Simulation summary

| Compound | Space group | Case | measured | Method | Calculated band gap [eV] |
|---|---|---|---|---|---|
| calcium fluosilicate (CaSiF6) | R-3 | under uniaxial strain of -2% in the [0001] direction | - | DFT-r2SCAN | 8.74 |
| SrCuO2 | Cmcm | at 5 GPa | SrCuO2 (Cmcm): optical gap = 1.42 eV (roughly, for light polarised along the Cu–O chains, at 300 K, by optical absorption and photoreflectance, on a single crystal) | DFT-PBEsol | 0.00 |